{"formula": "ZnMg5STe5", "sg": "P3m1", "xc": "PBEsol", "hole effective mass mh* harmonically averaged over directions [m₀]": 0.452, "Voigt–Reuss–Hill shear modulus [GPa]": 13.14, "Young's modulus E in the Hill approximation [GPa]": 35.52, "elastic constant C11 [GPa]": 58.47, "elastic constant C12 [GPa]": 31.81}
{"formula": "tin ditelluride", "sg": "P63mc", "case": "-3% biaxial strain in the (0001) plane, other dimensions held", "xc": "HSE06", "calculated energy band gap [eV]": 0.00}
{"formula": "Ag2Pd2Ba3", "sg": "Immm", "xc": "r2SCAN", "formation energy from the elements [eV/atom]": -0.43}
{"formula": "MnLiAs", "sg": "P4/nmm", "case": "+1% biaxial strain in the (100) plane", "xc": "PBEsol", "remark": "doubtful: the gap is so narrow that the bands may be crossed or inverted", "calculated energy band gap [eV]": 0.05}
{"formula": "trirutile Bi2MgO6", "case": "-1.5% uniaxial strain along [110]", "xc": "HSE06", "calculated min. direct gap [eV]": 1.073, "lab value": "unstrained Bi2MgO6 (trirutile, P42/mnm): band gap 1.66 eV (powder, UV-Vis diffuse reflectance)"}
{"formula": "HfSe", "sg": "P63/mmc", "xc": "SOGGA", "bulk modulus [GPa]": 145}
{"formula": "Nb2Ru2C3", "sg": "C2/m", "xc": "r2SCAN", "crystal density [g/cm^3]": 8.434, "average nearest-neighbour interatomic distance [Å]": 2.089, "a [Å]": 10.32, "cell parameter along the b axis [Å]": 3.227, "lattice parameter c [Å]": 5.216, "∠(a, c) of the conventional cell [degrees]": 105.9}
{"formula": "GaIr2U2", "sg": "P4/mbm", "xc": "rMS-RPBEl", "remark": "doubtful: it includes the strain energy of another functional's geometry", "formation energy from the elements [eV/atom]": -0.40}
{"formula": "PbTi4C2Se", "sg": "P-6m2", "xc": "PET-OMat-S (machine-learned potential)", "remark": "without LO-TO splitting", "ω_max(Γ) [1/cm]": 587}
{"formula": "HgCa2O3", "sg": "P-3m1", "xc": "PBEsol", "average volume per atom [Å3/atom]": 13.8}
{"formula": "Re2Y2CSi2", "sg": "C2/m", "xc": "r2SCAN", "density of states within about 0.2 eV of the Fermi energy [states/eV per atom]": 0.521}
{"formula": "HfCr3C2N2", "sg": "R-3m", "xc": "PBEsol", "remark": "not the ground state; without LO-TO splitting", "ω_max(Γ) [1/cm]": 666}
{"formula": "Nb5Ta4", "sg": "P-3m1", "xc": "PBEsol", "remark": "without LO-TO splitting", "ω_max(Γ) [1/cm]": 202}
{"formula": "V7Cu", "sg": "I4/mmm", "xc": "PET-OMat-S (machine-learned potential)", "remark": "without LO-TO splitting", "ω_max(Γ) [1/cm]": 271}
{"formula": "Ta5CuAl4", "sg": "P4/mmm", "xc": "LDA", "calculated energy band gap [eV]": 0.00}
{"formula": "C16H10ZnN4O2", "sg": "P-1", "xc": "RS-DDH", "calculated energy band gap [eV]": 4.59}
{"formula": "Al2Mg3S6", "sg": "R3", "xc": "r2SCAN", "elastic Debye temperature θD [K]": 368.7}
{"formula": "bismuth oxyselenide", "sg": "I4/mmm", "case": "+1.5% uniaxial strain along [100]", "xc": "r²SCAN0", "calculated energy band gap [eV]": 1.91}
{"formula": "hexagonal nickel selenide", "xc": "PBEsol", "density of states within about 0.2 eV of the Fermi energy [states/eV per atom]": 0.595, "average vF [10⁵ m/s]": 4.293, "Voigt–Reuss–Hill shear modulus [GPa]": 31.34, "Young's modulus E in the Hill approximation [GPa]": 87.41, "elastic constant C11 [GPa]": 190.4, "elastic constant C12 [GPa]": 129.3}
{"formula": "LaNi3PtIn6", "sg": "Amm2", "xc": "r²SCAN+rVV10", "average volume per atom [Å3/atom]": 19.1}
{"formula": "cubic titanium dioxide", "sg": "Fm-3m", "xc": "LDA", "remark": "doubtful: it includes the strain energy of another functional's geometry", "energy difference ΔE with respect to the Pbcn phase [meV/atom]": 221.8}
{"formula": "ordered Sn0.2Ge0.8S0.6Te0.4", "sg": "R3m", "case": "+0.8% biaxial strain in the (0001) plane", "xc": "TPSS", "calculated min. direct gap [eV]": 0.627}
{"formula": "LaRh2Si2", "sg": "I4/mmm", "xc": "PBEsol+SOC", "density of states within about 0.4 eV of the Fermi energy [states/eV per atom]": 0.528}
{"formula": "HfCu2Cs2Se4", "sg": "P1", "xc": "WC", "remark": "doubtful: it includes the strain energy of another functional's geometry", "total energy with respect to the C222 configuration with 100% unlike-atom pairs [meV/atom]": 111.4}